DFT results

## orthorhombic CoNi₂Si₆ (Immm, No. 71), (100) surface, 3.8 Å slab
r2SCAN results
workfunction: 4.71 eV

## hexagonal ordered Hf₀.₅Ti₀.₅N (P-6m2, No. 187), neutral B interstitial, 36-atom simulation cell, with respect to the elemental phases
PET-OMat-S (machine-learned potential) results
defect formation enthalpy ΔH_f: 3.62 eV

## hexagonal Mn₃Pd₃SiGe₂ (P-62m, No. 189)
MACE-MPA-0 (machine-learned potential) results
incompressibility: 124 GPa

## tetragonal In₃P₂As (I-4m2, No. 119)
r2SCAN results
atomic volume: 26.6 Å3/atom

## orthorhombic ZrO₂ (zirconium oxide) (Pnma, No. 62), substitutional Nb impurity at the Zr site, sublattice concentration 1/8
PBE results
length of lattice vector a: 6.506 Å
unit cell dimension b: 4.042 Å
lattice constant c: 9.707 Å
mean distance between the dopant and its 5 nearest neighbours: 2.000 Å
atomic volume change ΔΩ/Ω_0: -1.031 %

## orthorhombic Ti₃CN₂ (Immm, No. 71), (001) surface, 13.6 Å slab
WC results
mean density of states in a window of roughly ±0.2 eV centred on E_F: 0.391 states/eV per atom

## BeAlB (F-43m), (110) surface, 5.2 Å film
PBE+D3(BJ) results
mean density of states in a window of roughly ±0.2 eV centred on E_F: 0.255 states/eV per atom

## NbMnGe₄, slab cut parallel to the (100) plane, film thickness ca. 8 Å, Miller indices {001} in the underlying tetragonal lattice, Si substitution at the outermost Ge positions
PBE results
mean density of states in a window of roughly ±0.2 eV centred on E_F: 0.647 states/eV per atom
spin polarization near E_F: 6.23 %
largest single-site spin moment (m_max): 1.754 μ_B

## orthorhombic Fe₂Co (Fmmm, No. 69)
PBEsol results
ΔH_f: 0.01 eV per atom

## β-tin(IV) nitride (P6₃/m, No. 176)
PBE results
remark: doubtful: it includes the strain energy of another functional's geometry
ΔH_f: 0.46 eV per atom

## hexagonal RhB (rhodium monoboride) (P6₃/mmc, No. 194)
PBEsol results
length of lattice vector a: 3.366 Å
lattice constant c: 4.094 Å
crystal density: 9.405 g/cm^3
mean distance to the closest neighbouring atom: 2.121 Å
shortest interatomic distance: 2.047 Å
observed: a = 3.309, c = 4.224 Å (hexagonal)

## trigonal ZrV₂N₃ (P-3m1, No. 164)
vdW-DF2 results
mean density of states in a window of roughly ±0.2 eV centred on E_F: 0.765 states/eV per atom

## triclinic ordered Sn₀.₅Si₀.₂₅Ge₀.₂₅O₂ (P1, No. 1)
PBE results
remark: doubtful: it includes the strain energy of another functional's geometry
ΔH_f: -1.73 eV per atom

## orthorhombic ordered Ta₀.₅Nb₀.₅N (Imm2, No. 44), (100) surface, 4.4 Å slab
PBEsol results
E_surf: 3.35 J m-2

## WTeS (C2/m), sheet, 1 layer
GLLB-SC results
calculated energy gap: 1.93 eV

## Al3N2P (P3m1)
r2SCAN results
mean density of states in a window of roughly ±0.4 eV centred on E_F: 0.092 states/eV per atom

## NbMo (Cmmm), (010) surface, 13.6 Å film
LDA results
remark: doubtful: it includes the strain energy of another functional's geometry
E_surf: 2.80 J m-2

## tetragonal Ca₂Au₂Pb (P4/mbm, No. 127), (100) surface, 3.9 Å slab
PBE results
workfunction: 3.12 eV

## chalcopyrite AgGaSe2 (I-42d), (110) surface, 4.2 Å film
HSE06@PBE results
calculated minimum direct band gap: 3.474 eV
observed: bulk AgGaSe2 (I-42d): band gap 1.83 eV

## monoclinic CoCu (C2/m, No. 12), (100) surface, 16.2 Å slab
AM05 results
workfunction: 4.76 eV

## tetragonal ordered In₀.₅Al₀.₅N (I-42d, No. 122)
mBJ results
calculated width of the largest electronic gap close to E_F: 2.280 eV
calculated energy gap between occupied and unoccupied states: 2.280 eV
observed: In0.5Al0.5N (alloy, wurtzite, P63mc): optical gap 2.56 eV (film, sputtered on sapphire, degenerate n-type 10^20-10^21 cm-3, Burstein-Moss shifted)

## hexagonal FeTe (P63/mmc), (10-10) surface, 3.6 Å film
LDA results
net magnetic moment μ: 1.21 Bohr magnetons per atom

## ordered Sb₂S₀.₅SeTe₁.₅, freestanding sheet
HSE06 results
remark: doubtful
VBM depth below vacuum: 5.56 eV

## MgCu2-type ZrV₂, substitutional Ru impurity at the vanadium site, sublattice concentration 1/16
PBE results
remark: doubtful
mean density of states in a window of roughly ±0.4 eV centred on E_F: 1.510 states/eV per atom

## monoclinic H₂FeSO₅ (C2/c, No. 15), substitutional F impurity at the O site (4-fold site), sublattice concentration 1/20
LDA results
net spin magnetic moment per cell: 15 μ_B
largest single-site spin moment (m_max): 3.413 μ_B

## ZrSiS (P4/nmm)
PBE results
length of lattice vector a: 3.545 Å
lattice constant c: 8.187 Å
crystal density: 4.886 g/cm^3
mean distance to the closest neighbouring atom: 2.612 Å
average bond length from Zr to its 9 closest atoms: 2.760 Å
observed: a = 3.544 Å (tetragonal), density 4.91 g/cm³ (tetragonal, directly measured density)

## monoclinic Bi₂Sb₂As₃Br₃ (Cm, No. 8)
PBE+D3(BJ) results
atomic volume: 28.2 Å3/atom

## hexagonal MgPtHgSi (P6₃mc, No. 186), substitutional Al impurity at the Hg site, sublattice concentration 1/8
LDA results
remark: doubtful: it includes the strain energy of another functional's geometry
substitution energy: 1.25 eV

## tetragonal ordered Hf₀.₅Zr₀.₅NbO₄ (I-42m, No. 121), neutral native Hf interstitial, supercell of 24 atoms
PBEsol results
maximum displacement of a host atom from its unrelaxed position: 2.441 Å

## ZrHfS2Se2 (P-3m1), neutral H interstitial, 24-atom cell
r2SCAN results
remark: doubtful: the moment doesn't fit the electron count, so bands are partly filled on this k-mesh
net spin magnetic moment per cell: 0.617 μ_B
largest single-site spin moment (m_max): 0.107 μ_B

## monoclinic ordered Cd₀.₅Mg₀.₅WO₄ (P2, No. 3)
LDA results
atomic volume: 11.4 Å3/atom

## L12 AgAu₃ (Pm-3m, No. 221), substitutional Li impurity at the Ag site, sublattice concentration 1/8
LDA results
mean density of states in a window of roughly ±0.4 eV centred on E_F: 0.280 states/eV per atom